compound	symmetry	system	method	bulk modulus [GPa]	measured
Be2Hg3Zn3S8	P3m1	-	PET-OMAD-S (machine-learned potential)	69	-
TaNb3N4	C2	C2 order with 44% unlike pairs	PET-OMat-S (machine-learned potential)	325	-
PbSiGe2	P2	-	PET-OMat-S (machine-learned potential)	52	-
gamma TiAl	-	-	PBE	114	TiAl (γ, P4/mmm): bulk modulus = 110 GPa (298 K)
L12 NbRu3	Pm-3m	-	PBEsol	297	-
Nb4CN3	P-3m1	-	SevenNet-0 (machine-learned potential)	285	-
HfSSe	P-3m1	-	PET-OMat-S+D3(BJ) (machine-learned potential)	41	-
K2OsMoO6	P4/mmm	-	PET-OMat-S (machine-learned potential)	174	-
WCuAl4	Cmme	-	PET-MAD-S 1.6 (machine-learned potential)	100	-
α-MoB2	P6/mmm	-	PET-MAD-S 1.6 (machine-learned potential)	219	bulk modulus = 317 GPa (powder, synchrotron XRD in a diamond anvil cell to 32.1 GPa)
Mg2Zn4S3Se3	P3m1	-	PET-MAD-S 1.6 (machine-learned potential)	61	-
InGaSb2	P3m1	-	r2SCAN+D3(BJ)	49	-